We ran PET-OMAD-S (machine-learned potential) on Ba2Sb (I4/mmm) and found that its compression modulus is 25 GPa.
We ran r²SCAN on TaNSe (P21/c) (uniaxial [010] strain of -0.8%) and found that its distance from Se to its farthest first-shell neighbor is 3.514 Å.
When TaNb3VN5 (R3m) (P = 2 GPa) is calculated with r²SCAN, the lattice parameter a is 3.077 Å, the lattice parameter c is 37.60 Å, the density is 9.383 g/cc, the average nearest-neighbor distance ⟨d_NN⟩ is 2.153 Å, the shortest N–X distance (X in the first shell) is 2.064 Å and the distance from N to its farthest first-shell neighbor is 2.231 Å.
When Ga5SbP6 (P3m1) is calculated with PET-OMat-S (machine-learned potential), the cell volume per atom is 22 Å^3/atom.
When NaNCO (R3m) (uniaxial [0001] strain of +2.4%) is calculated with PBE0, the computed smallest valence-to-conduction band gap at the same k-point is 6.730 eV.
When CdHgSTe (R3m) is calculated with PET-OMAD-S (machine-learned potential), the compression modulus is 46 GPa.
When InGaO3 (Cm) is calculated with PBEsol (remark: doubtful), the hole conductivity effective mass (directional harmonic mean) is 3.617 m_0.
When Li3As (lithium arsenide) (Fm-3m) is calculated with PET-OMat-S (machine-learned potential), the cell volume per atom is 14 Å^3/atom. In the lab, Li3As (P63/mmc) shows a volume of 16.27 Å³/atom (diffraction).
When Fe4Pt5Ni7 (P-4m2) is calculated with LDA, the average DOS within approximately ±0.4 eV of the Fermi level is 0.956 states/eV per atom, the DOS spin polarization near E_F is -49.06 % and the largest on-site spin moment is 2.923 μ_B.
When beta-tin selenide (Cmcm) is calculated with LDA, the cell volume per atom is 25 Å^3/atom. As measured, SnSe (Fm-3m) has a volume of 27.27 Å³/atom (diffraction).
We ran PBE on HfPdGe (P4/nmm) and found that its heat of formation is -0.3 eV/atom.
We ran PET-OMat-S (machine-learned potential) on MgGa2C2 (P-6m2) and found that its heat of formation is 0.8 eV/atom.
When GeSi2 (I-4m2) (uniaxial [001] strain of -2%) is calculated with PBEsol, the strain energy is 2.856 meV/atom and the axial stress under uniaxial loading (tensile positive) is -2.121 GPa.
When MgCu4O5 (P63mc) is calculated with SevenNet-l3i5 (machine-learned potential) (remark: doubtful: it relaxed to a cell whose proportions differ from the given one's by over 8%), the cell volume per atom is 12 Å^3/atom.
When CeNiSi2 (Cmcm) is calculated with SevenNet-0 (machine-learned potential), the cell volume per atom is 17 Å^3/atom.
When Sn3Si (P-4m2) is calculated with PBE0, the computed band gap E_g is 0.0 eV.
When Be9V6Mn6Cu8 (Fm-3m) is calculated with PBE, the largest on-site spin moment is 2.770 μ_B.
We ran MACE-MPA-0 (machine-learned potential) on SrRuO3 (SRO) (C2/m) and found that its compression modulus is 115 GPa. As measured, SrRuO3 (Pnma) has a bulk modulus of 171.7 GPa (polycrystal, 97% dense, ultrasonic pulse-echo).
When La2Ag4CdGa (R-3m) is calculated with LDA, the heat of formation is -0.3 eV/atom.
We ran PBEsol on B5P3N2 (R3m) and found that its electron band mass is 0.41 m_0.
We ran PBE on Cu6PtGa (P4/mmm) and found that its cell volume per atom is 13 Å^3/atom.
When BP (boron phosphide) (P63/mmc) is calculated with rev-vdW-DF2, the lattice parameter a is 3.210 Å, the lattice parameter c is 7.132 Å, the density is 2.180 g/cc, the average nearest-neighbor distance ⟨d_NN⟩ is 1.853 Å and the closest interatomic contact involving boron is 1.853 Å. Experimentally, BP (F-43m) has a density of 2.9 g/cm³.
When β-diniobium nitride is calculated with PBEsol, the cell volume per atom is 13 Å^3/atom.
When PtPdSi2 (Pmn21) is calculated with r²SCAN, the cell volume per atom is 15 Å^3/atom.